{"compound": "Bi8Co3Cu", "space_group": "#148", "method": "DFT-PBE", "highest spin magnetic moment among all atomic sites [μ_B]": 0.000}
{"compound": "CdFeMn4O8", "space_group": "#216", "method": "PBE+U", "net magnetic moment μ [Bohr magnetons per atom]": 0.86}
{"compound": "AlInN2", "space_group": "Cm", "method": "DFT-PBEsol", "softest optical mode frequency at q = 0 (negative if unstable) [cm-1]": 92.69}
{"compound": "CoPt", "space_group": "#44", "method": "DFT-PBEsol", "formation enthalpy [eV/atom]": -0.06, "measured": "CoPt (P4/mmm): formation enthalpy -26.8 kJ/mol, or -0.139 eV/atom (ordered)"}
{"compound": "Si4Ta3V", "space_group": "#25", "system": "fixed HfTa3Si4 cell", "method": "DFT (LDA)", "calculated VBM–CBM gap [eV]": 0.00}
{"compound": "HfSSe", "space_group": "#156", "system": "(0001) in-plane biaxial strain of +3%", "method": "r²SCAN+D3(BJ)", "calculated direct band gap [eV]": 1.534}
{"compound": "BiFeO3", "space_group": "#160", "method": "DFT-PBEsol", "average DOS within approximately ±0.2 eV of the Fermi level [states/eV per atom]": 0.564, "spin polarization P close to the Fermi level [%]": -58.46, "highest spin magnetic moment among all atomic sites [μ_B]": 2.708, "measured": "BiFeO3 (perovskite, R3c): ordered moment 3.7 μB (for Fe, neutron diffraction)"}
{"compound": "CdSSeZn", "space_group": "#8", "system": "(010) in-plane biaxial strain of -1.5%", "method": "DFT-PBE", "a-axis lattice constant [angstrom]": 15.04, "b-axis lattice constant [angstrom]": 4.164, "lattice constant c [angstrom]": 9.697, "density ρ [g/cm^3]": 4.914, "average nearest-neighbour interatomic distance [angstrom]": 2.433, "shortest Cd–neighbor distance in the first coordination shell [angstrom]": 2.538}
{"compound": "GeNi2", "space_group": "#62", "method": "PW91", "average DOS within approximately ±0.4 eV of the Fermi level [states/eV per atom]": 0.496}
{"compound": "InN4Sc2Y", "space_group": "#119", "system": "ε_[110] = -2%, uniaxial", "method": "DFT (LDA)", "atomic volume [A^3/atom]": 11.9}
{"compound": "rhombohedral BaO3Ti", "system": "(0001) in-plane biaxial strain of +1.2%", "method": "DFT-PBE", "calculated VBM–CBM gap [eV]": 2.59, "measured": "BaO3Ti (P4mm): band gap 3.1 eV (undoped, approximate)"}
{"compound": "MoO6W", "space_group": "#6", "method": "GLLB-SC", "calculated direct band gap [eV]": 3.754}
{"compound": "N2NaTa", "space_group": "#166", "system": "ε_biax = +4.5% in the (0001) plane, all other strains zero", "method": "DFT-PBEsol", "E_strain [meV per atom]": 68.31, "average in-plane stress (tensile positive) [GPa]": 18.84}
{"compound": "GePd", "space_group": "#194", "system": "initialized in the wurtzite phase", "method": "PET-OMat-S (machine-learned potential)", "formation enthalpy [eV/atom]": -0.14}
{"compound": "cubic NZr", "method": "optB88-vdW", "atomic volume [A^3/atom]": 12.1, "measured": "volume 11.99 Å³/atom (diffraction)"}
{"compound": "Ge4Si3Sn", "space_group": "#38", "system": "ε_biax = +2.4% in the (010) plane, all other strains zero", "method": "DFT-PBE", "E_strain [meV per atom]": 12.84, "average in-plane stress (tensile positive) [GPa]": 3.450}